Simulation summary

PET-OMAD-S (machine-learned potential) run on RhZnSn [F-43m, no. 216] finished: shear modulus (Hill average) = 18.76 GPa, Young's modulus (Hill average) = 53.27 GPa, elastic constant C11 = 132.3 GPa, elastic constant C12 = 99.41 GPa, elastic constant C44 = 20.47 GPa, Poisson's ratio (Hill average) = 0.420
HSE06 run on VPt2S6 [P-3m1], Cr substituting for V, 1 in 4 (remark: doubtful: it includes the strain energy of another functional's geometry) finished: substitution energy = 0.83 eV
r²SCAN+rVV10 run on Cd2HfSnO6 [R3], Al substituting for Sn, 1 in 4 finished: net spin moment of the cell = 1 μB, largest spin moment on one atom = 0.121 μB
OFR2 run on In3GaAl2As6 [Cm, no. 8], neutral aluminum monovacancy (site 1 of 2), 36-atom cell (remark: doubtful: the moment doesn't fit the electron count, so bands are partly filled on this k-mesh) finished: net spin moment of the cell = 1.333 μB, largest spin moment on one atom = 0.215 μB
WC run on AgInSeTe [Cc], (010) surface, 8.8 Å film (remark: doubtful: it includes the strain energy of another functional's geometry) finished: surface energy = 0.34 J/m2
TM run on Cs2SeF2Cl4 [I4/mmm, no. 139], neutral interstitial chlorine, 36-atom cell finished: net spin moment of the cell = 1 μB, largest spin moment on one atom = 0.426 μB
HSE06 run on KRbLi2Te2 [P4mm, no. 99] finished: electron effective mass = 0.25 m_e
r²SCAN-L run on Pb4SSe2Te [Cmmm, no. 65] finished: calculated widest gap near the Fermi level = 0.595 eV, calculated gap between filled and empty levels = 0.595 eV
PBEsol run on Sm2Ti2O5S2 [I4/mmm], (101) surface, 7.5 Å film finished: magnetic moment = 0.91 μB/atom
r²SCAN run on CsCu4S3 [P4/mmm, no. 123], copper-site cobalt, 1 in 16 finished: substitution energy = -0.06 eV
r²SCAN+rVV10 run on Ti2CoNiSi2 [Pmc2_1, no. 26] finished: volume = 12.8 Å³/atom
PBEsol run on Co5Ni4Cu3 [Cm, no. 8] finished: mean distance from Cu to its 12 nearest neighbours = 2.481 Å
PBEsol run on CaPdZn11 [P-1], Cu substituting for Zn (next to 1 Ca, 1 Pd and 12 Zn), 1 in 22 finished: density of states within about 0.4 eV of the Fermi level = 0.335 states/eV per atom
AM05 run on La2AlGaO6 [P2_1/c, no. 14] (remark: doubtful: it includes the strain energy of another functional's geometry) finished: energy of mixing from LaGaO3 and LaAlO3 in the Pnma structure = 5.628 meV/atom
PET-OMat-S (machine-learned potential) run on Nb2RhAl3(10-10) surface [P6_3/mmc, no. 194], 13.5 Å film finished: surface energy = 1.81 J/m2
MACE-MPA-0 (machine-learned potential) run on Mn2Sn3O8 [C2/m, no. 12] (remark: without LO-TO splitting) finished: highest zone-center phonon = 592 cm-1
PBEsol run on InAl5(110) surface [P4/mmm, no. 123], 10.4 Å film finished: surface energy = 0.84 J/m2
PBEsol run on RhCoNiAl [I-4m2], Ga substituting for Ni, 1 in 8 (remark: doubtful: the cell's symmetry or starting geometry may have kept it from a lower structure) finished: density of states within about 0.4 eV of the Fermi level = 0.941 states/eV per atom, spin polarisation near the Fermi level = -56.34 %, net spin moment of the cell = 14.23 μB, largest spin moment on one atom = 1.168 μB
HSEsol run on Rh8Cu(110) surface [I4/mmm, no. 139], 11.3 Å film (remark: doubtful: it includes the strain energy of another functional's geometry) finished: surface energy = 2.73 J/m2
LDA run on CsRb4I5 [R-3m, no. 166] finished: electron effective mass = 0.32 m_e
PBEsol run on Sc4TeSe [P1, no. 1] finished: lattice constant a = 8.418 Å, lattice constant b = 8.177 Å, lattice constant c = 8.420 Å
PBEsol run on RuCd6 [Fm-3m, no. 225] finished: volume = 20.1 Å³/atom
HISS+SOC run on WMoIrAg, (001)-oriented film, about 10 Å thick (on the ordered crystal's own axes), with Nb for the outermost Mo finished: calculated band gap = 0.00 eV
PBEsol run on CuAg3Cd2Sn2Se8 [C2, no. 5] finished: volume = 26.4 Å³/atom
PBEsol run on Cu2Sn3(0001) surface [P6_3/mmc, no. 194], 18.8 Å film finished: density of states within about 0.2 eV of the Fermi level = 0.377 states/eV per atom
HSE06+D3(BJ) run on TiMo2NbS8 [Imm2, no. 44] finished: density of states within about 0.4 eV of the Fermi level = 0.085 states/eV per atom, spin polarisation near the Fermi level = 36.91 %, largest spin moment on one atom = 0.417 μB
PBEsol run on Cr2Mn, (0001)-oriented film, about 12 Å thick ({111} on the underlying cubic axes), with V for the outermost Cr finished: density of states within about 0.2 eV of the Fermi level = 1.076 states/eV per atom
HSE06 run on yavapaiite-type SrGeP2O8 [C2/m, no. 12], phosphorus-site tin, 1 in 8 finished: calculated widest gap near the Fermi level = 3.195 eV, calculated gap between filled and empty levels = 2.275 eV, net spin moment of the cell = 1 μB, largest spin moment on one atom = 0.814 μB
WC run on C14 Laves phase ScTc2 finished: calculated band gap = 0.00 eV [measured: band gap = 0 eV (a metal, no gap)]
PBEsol run on Ti2ZnSn [I4/mmm, no. 139] finished: density of states within about 0.2 eV of the Fermi level = 0.757 states/eV per atom, mean Fermi velocity = 3.205 10⁵ m/s, shear modulus (Hill average) = 66.02 GPa, Young's modulus (Hill average) = 167.6 GPa, elastic constant C11 = 173.4 GPa, elastic constant C12 = 93.24 GPa
LDA run on Mg2CdSn3O6 [Cm, no. 8], neutral oxygen monovacancy (site 3 of 3), 48-atom cell finished: calculated widest gap near the Fermi level = 0.873 eV, calculated gap between filled and empty levels = 0.873 eV
PBEsol run on IrCoCuAl [F-43m, no. 216] (remark: without LO-TO splitting) finished: highest zone-center phonon = 332 cm-1